First-principles data

[GGA-PBE] orthorhombic NiGe (Pnma) (remark: doubtful: it includes the strain energy of another functional's geometry): formation energy from the elements = -0.28 eV atom⁻¹
[PET-MAD-S 1.6 (machine-learned potential)] Ta3Nb2Si3C2 (Imm2): formation energy from the elements = -0.26 eV atom⁻¹
[r2SCAN meta-GGA] δ-MgB2H8: formation energy from the elements = -0.22 eV atom⁻¹
[GGA-PBEsol] β-brass (CuZn) (Pm-3m): formation energy from the elements = -0.10 eV atom⁻¹; vs lab value: formation enthalpy -23.9 kJ/mol